At the GGA-PBEsol level, tetragonal PbSiN2 (space group No. 122) shows a mean atomic volume of 13.5 Å³/atom. According to GGA-PBEsol, monoclinic ScAu6Zn (space group No. 12) (C2/m order) has a density of electronic states g(E) within roughly 0.4 eV on either side of the Fermi level of 0.475 states/eV per atom and a relative energy E_rel (reference: P4/mmm ordering) of 2.883 meV atom⁻¹. According to rVV10, triclinic C14H14B2N2O12Pt (space group No. 2) (at 6 GPa) (remark: doubtful: the cell isn't fully relaxed; without LO-TO splitting) has a highest Γ-point phonon frequency of 3419 cm⁻¹. According to GGA-PBEsol, Y2Co4SiGe (space group Amm2) (spins alternating (010) planes) has a crystal density of 7.008 g/cm3 and a ⟨dNN⟩ of 2.412 Å. At the r2SCAN+rVV10 level, monoclinic ordered Cd0.5Hg0.5Se0.75S0.25 (space group No. 6) shows a median ħω of optical transitions of 3.537 eV. According to LDA+SOC, monoclinic C8H20AsLiO4 (space group No. 15) (at 6 GPa) has a magnetic moment of 0.06 Bohr magnetons per atom. According to HSE, Be2Zn5S7 (space group R3m) (+3% biaxial strain in the (0001) plane) has a cell parameter a of 3.831 Å, a lattice constant c of 63.33 Å, a crystal density of 3.524 g/cm3, a ⟨dNN⟩ of 2.267 Å, a minimum distance from S to its nearest neighbors of 2.087 Å and a maximum distance from S to its first-shell neighbors of 2.352 Å. At the r2SCAN+D3(BJ) level, triclinic C3S8 (space group No. 2) (at 3 GPa) shows a mean atomic volume of 17.8 Å³/atom. As measured, C3S8 (P-1) at ambient pressure has a volume of 20.98 Å³/atom (diffraction). At the optPBE-vdW level, tetragonal ScZrBi (space group No. 139) shows a mean atomic volume of 24.5 Å³/atom. According to GGA-PBEsol, LaCoAs2 (space group P4/nmm) has a magnetic moment of 0.08 Bohr magnetons per atom. At the SevenNet-0 (machine-learned potential) level, orthorhombic CuPdAgIn (space group No. 25) shows a mean atomic volume of 16.6 Å³/atom. At the HSE level, CSe2 (space group Pa-3) (remark: doubtful: it includes the strain energy of another functional's geometry) shows an energy relative to the Pnma phase of -1.90 meV atom⁻¹. At the r2SCAN+D3(BJ) level, triclinic As4SO7 (space group No. 2) (at 1.5 GPa) shows a cell parameter a of 6.639 Å, a lattice constant b of 7.121 Å, a lattice constant c of 7.883 Å, a crystal density of 4.116 g/cm3, a ⟨dNN⟩ of 1.752 Å and a minimum distance from S to its nearest neighbors of 2.019 Å. At the r²SCAN level, tetragonal CrAs (chromium monoarsenide) (space group No. 109) (on the lattice of VAs) shows a ⟨dNN⟩ of 2.487 Å and an average of the 6 shortest interatomic distances from the Cr site of 2.493 Å. At the TPSS level, orthorhombic ordered Sn0.5Ge0.5O2 (space group No. 65) (+2.4% biaxial strain in the (100) plane) shows a theoretical lowest direct bandgap of 0.619 eV. According to EAM (force field), rhombohedral Ta2Al3Ti2 (space group No. 166) has a softest optical mode frequency at q = 0 (negative if unstable) of 73.66 cm⁻¹. According to r²SCAN, orthorhombic Nb4CN3 (space group No. 65) has a crystal density of 8.096 g/cm3, a ⟨dNN⟩ of 2.181 Å, a cell parameter a of 6.280 Å, a lattice constant b of 8.870 Å, a lattice constant c of 3.135 Å and an average of the 6 shortest interatomic distances from the Nb site of 2.219 Å. According to GGA-PBEsol, MnFe15 (space group Pm-3m) has a mean atomic volume of 11.0 Å³/atom. According to r²SCAN, tetragonal SbAsSe (space group No. 129) has a density of electronic states g(E) within roughly 0.2 eV on either side of the Fermi level of 0.327 states/eV per atom. At the rVV10 level, CCl3F3Si (space group C2/m) shows a formation energy of -1.49 eV per atom. At the DFT-LDA level, hexagonal MgZrS2 (space group No. 194) shows a theoretical electronic band gap of 0.37 eV. At the GGA-PBEsol level, perovskite cadmium metatitanate (space group No. 62) (-0.8% uniaxial strain along [001]) (remark: doubtful) shows an electron effective mass m* of 0.82 m0. At the HSE level, monoclinic Tl2GeBr3Cl2I (space group No. 8) shows a theoretical lowest direct bandgap of 1.667 eV and a hole conductivity effective mass (directional harmonic mean) of 0.968 m0. According to LAK, C14 TaCo2 (+3.6% biaxial strain in the (10-10) plane) has a density of electronic states g(E) within roughly 0.4 eV on either side of the Fermi level of 1.308 states/eV per atom.